We ran GGA-PBEsol on the (010) surface plane of magnesium cadmium zinc telluride Mg2CdZn2Te5 [Imm2] (4.4 Å film) and found that its electron affinity is 3.43 eV. We ran LDA on the (100) surface of SrPd2As2 [I4/mmm] (4.4 Å film) and found that its calculated band gap is 0.00 eV. As measured, bulk SrPd2As2 (I4/mmm) has a band gap of 0 eV (a metal, no gap). When the hafnium cobalt nickel silicide Hf6CoNi3Si6 [Cm] is calculated with SevenNet-l3i5 (machine-learned potential), the transverse speed of sound in a polycrystal is 2.550 km/s and the elastic Debye temperature is 343.3 K. We ran r²SCAN on S-site I (site 2 of 4) in ordered Hg0.5Zn0.5S [P2] (16.7% I) and found that its lattice constant a is 7.267 Å, its lattice constant b is 3.918 Å, its lattice constant c is 9.415 Å, its mean distance from the doped site to its 4 nearest neighbours is 2.990 Å and its change in volume per atom is 9.228 %.